- Ruddlesden-Popper Ba2PbO4 (001) surface, 19.9-Å-thick slab: optB88-vdW ionization potential 3.67 eV
- rhombohedral InAlO3 (R32): PBE mean electron mass 0.25 electron masses
- tetragonal ZrWTe8 (110) surface (P422), 18.3-Å-thick slab: PBEsol mean distance to the nearest neighbour 2.812 Å, distance between the film's outermost nuclei 17.77 Å, shortest distance between two atoms 2.723 Å
- rhombohedral WS2, atomically thin sheet, 1-layer slab: PBE+D3(BJ) cleavage energy 0.55 J/m²
- ScGa3O6 (R3): SevenNet-0 (machine-learned potential) elastic constant C44 63.97 GPa, highest zone-centre vibration of the computed cell 639.5 cm⁻¹, Poisson's ratio (Hill average) 0.331, longitudinal speed of sound in a polycrystal 7.210 km/s, transverse speed of sound in a polycrystal 3.622 km/s, elastic Debye temperature 551.9 K
- rhombohedral Ti3NiO6 (R3), nitrogen replacing oxygen (site 1 of 2), with 16.7% nitrogen: r2SCAN net spin moment of the cell 1 μB, largest spin moment on one atom 1.100 μB
- orthorhombic WMoIrCu5 (Amm2): r2SCAN energy of formation 0.25 eV per atom
- hexagonal close-packed Pb (10-10) surface, 9.0-Å-thick slab: rev-vdW-DF2 computed band gap 0.00 eV [measured: bulk Pb (phase not stated): band gap = 0 eV (a metal, no gap)]
- InAlP2 (Cm), (010) surface, 4.0 Å film: PBE+D3(BJ) electron affinity 3.69 eV
- Sn3Se5S, atomically thin sheet: PBE+D3(BJ) (remark: doubtful: it includes the strain energy of another functional's geometry) energy of mixing from SnSe2 and SnS2 as such sheets 2.227 meV/atom
- Zr2Ti3N5 (C2/m), (100) surface, 13.5 Å film: PBE mean distance to the nearest neighbour 2.080 Å, distance between the film's outermost nuclei 12.27 Å, shortest distance between two atoms 1.911 Å
- monoclinic ordered Sn0.25Ge0.75Te (Cm), neutral tellurium vacancy defect (site 2 of 3), 24 atoms per supercell, pure elements as reference: PBEsol defect formation energy 1.77 eV
- hexagonal Na3AgC2O6 (P-6m2): PBE mean electron mass 0.51 electron masses
- Y3BiO4Cl4, atomically thin sheet: RPBE (remark: doubtful) ionization potential 6.37 eV
- tetragonal MgSn3O4 (I4mm): LDA (remark: doubtful) hole mass (harmonic mean over directions) 1.283 m_e
- rhombohedral CoZnAsBr (11-20) surface (R3m), 7.0-Å-thick slab: PBEsol (remark: doubtful) density of states within about 0.2 eV of the Fermi level 0.469 states/eV per atom
- L10 PdPt (P4/mmm), (110) surface, 5.8 Å film: PBEsol density of states within about 0.2 eV of the Fermi level 1.899 states/eV per atom
- SrHfRu2Si2 (P4mm), neutral Ru-on-Hf antisite, 24-atom cell: PBE mean outward shift of the defect site's first shell of neighbours -0.046 Å, largest shift of a host atom 0.279 Å
- zinc blende AlAs (F-43m), neutral arsenic antisite on the aluminum site, 54 atoms/cell: r2SCAN mean outward shift of the defect site's first shell of neighbours 0.135 Å, largest shift of a host atom 0.135 Å
- trigonal SrCeO3 (11-20) surface (P3m1), 7.7-Å-thick slab: PBE computed smallest direct gap 1.870 eV
- W2MoSi6 (C222): PBEsol energy of formation -0.45 eV per atom
- orthorhombic InI (010) surface (Cmcm), 12.4-Å-thick slab: HSE06@PBE ionization potential 4.99 eV
- B2 RuAl (110) surface, 12.7-Å-thick slab: PET-MAD-S 1.6 (machine-learned potential) surface energy 2.44 J/m²
- CsCl-type AlRh, neutral aluminum vacancy defect, 32 atoms/cell: r2SCAN density of states within about 0.4 eV of the Fermi level 0.176 states/eV per atom
- hexagonal close-packed Zn (10-10) surface, 13.7-Å-thick slab: PBE work function 4.21 eV [measured: Zn (hcp, P63/mmc): work function = 4.22 eV (photoelectric)]
- wurtzite-derived MgGeN2: PBE+D3 computed band gap 2.90 eV [measured: MgGeN2 (Pna21): band gap = 4.28 eV (film, optical transmittance)]
- ScInN2 (P4/mmm), (110) surface, 4.6 Å film: CHGNet 0.3.0 (machine-learned potential) surface energy 0.35 J/m²
- NiAs-type CrTe (11-20) surface (P63/mmc), 4.1-Å-thick slab: PBE net moment 2.00 μB per atom
- monoclinic In3GaAs2Sb2 (010) surface (Cm), 6.6-Å-thick slab: optB88-vdW ionization potential 4.81 eV
- monoclinic Al2GeSiO7 (010) surface (Cm), 7.8-Å-thick slab: PBEsol ionization potential 7.41 eV
- tetragonal ordered Ge0.5Si0.5O2 (100) surface (P-421m), 8.6-Å-thick slab: HSEsol electron affinity 4.97 eV
- trigonal TiVS4 (P-3m1), neutral vanadium vacancy defect, in-plane strain: -2.4% biaxial, plane: (0001), cell size: 24 atoms, μi = μi(pure element): PET-MAD-S 1.6 (machine-learned potential) (remark: doubtful: it includes the strain energy of another functional's geometry) defect formation energy 5.27 eV